Computed values

1. LaAgPoO in P4/nmm: r²SCAN mean atomic volume 23.5 A^3/atom
2. Mg2PN3 in Cmc21, orthorhombic: r²SCAN mean atomic volume 10.8 A^3/atom [experiment: volume 10.87 Å³/atom (diffraction)]
3. W9PbAs2 in P4/mmm: r²SCAN mean atomic volume 17.2 A^3/atom
4. MoNi4Cu2Tl in I-4m2: r²SCAN mean atomic volume 13.8 A^3/atom
5. NaBaZrSbO6 in P4/nmm, tetragonal: HSEsol mean atomic volume 13.1 A^3/atom
6. Na2LiGe3S6 in P-1, triclinic: HSE06 mean atomic volume 24.1 A^3/atom
7. γ-WO3: r²SCAN mean atomic volume 13.4 A^3/atom [experiment: volume 13.24 Å³/atom (diffraction)]
8. ScCu intermetallic in Cmcm, orthorhombic: r²SCAN mean atomic volume 17.5 A^3/atom [experiment: ScCu (Pm-3m): volume 17.26 Å³/atom (diffraction)]
9. BaSrC3 (barium strontium carbide) in P-1, triclinic: r²SCAN+rVV10 mean atomic volume 18.7 A^3/atom
10. WPt intermetallic in P4/mmm, tetragonal: PBEsol mean atomic volume 15.1 A^3/atom
11. NiAs-type BaO in P63/mmc: r²SCAN mean atomic volume 21.2 A^3/atom
12. Mg4Rh7Sb6 (magnesium rhodium antimonide) in Im-3m, cubic: r²SCAN+rVV10 mean atomic volume 17.9 A^3/atom
13. CsInF3 (cesium indium fluoride) in Fm-3m, cubic: r²SCAN+rVV10 mean atomic volume 20.2 A^3/atom
14. FeZr4Ru3Te4 (iron zirconium ruthenium telluride) in Pm, monoclinic: r²SCAN+rVV10 mean atomic volume 18.5 A^3/atom
15. Cu3RuO6 (copper ruthenium oxide) in R-3, rhombohedral: r²SCAN mean atomic volume 10.1 A^3/atom
16. Mn4CoBi4 intermetallic in C2/m, monoclinic: r²SCAN mean atomic volume 21.9 A^3/atom
17. KSr7V4O16TeI in Cm, monoclinic: r²SCAN mean atomic volume 18.6 A^3/atom
18. anti-K2NiF4-type Sr4Sb2O: r²SCAN+rVV10 mean atomic volume 30.2 A^3/atom
19. Y4Al2C5 in P2/m: r²SCAN mean atomic volume 15.4 A^3/atom
20. RbNa2 intermetallic in P63/mmc, hexagonal: r²SCAN mean atomic volume 53.5 A^3/atom
21. Mg6TiO8 (magnesium titanium oxide) in Cmcm, orthorhombic: r²SCAN mean atomic volume 9.9 A^3/atom
22. GaAl3O6 (gallium aluminum oxide) in Pmma, orthorhombic: HSE06 mean atomic volume 9.6 A^3/atom
23. HfNi8InGa6 in Pm-3m: r²SCAN+rVV10 mean atomic volume 12.7 A^3/atom
24. Nd2YSbO7 in C2221, orthorhombic: PBEsol mean atomic volume 14.2 A^3/atom